Simulation summary

L12 MnNi₃, -0.8% biaxial strain in the (001) plane
functional: TM
volume: 10.9 Å³ per atom
observed: unstrained MnNi3 (Pm-3m): volume = 11.60 Å³/atom (diffraction)

ZnGa4P4S [R3m], +1% biaxial strain in the (11-20) plane
functional: DFT-PBEsol
volume: 20.3 Å³ per atom

Ga₂AlBP₄ [Amm2, #38]
functional: DFT-PBEsol
volume: 17.9 Å³ per atom

Ca-Pt-Ag compound Ca₆PtAg [Amm2, #38]
functional: rev-vdW-DF2
volume: 32.0 Å³ per atom